First-principles data

GeCO₄ (C2), P = 7.5 GPa by GGA-PBEsol -> average volume per atom 11.5 A^3/atom
SiGe (Fm-3m) by GFN1-xTB (tight binding) (remark: without LO-TO splitting) -> highest Γ-point phonon frequency 167 cm-1 [experiment: Si0.5Ge0.5 (diamond-type random alloy, Fd-3m): highest zone-centre phonon = 490 cm⁻¹ (film, 300 K, Raman scattering)]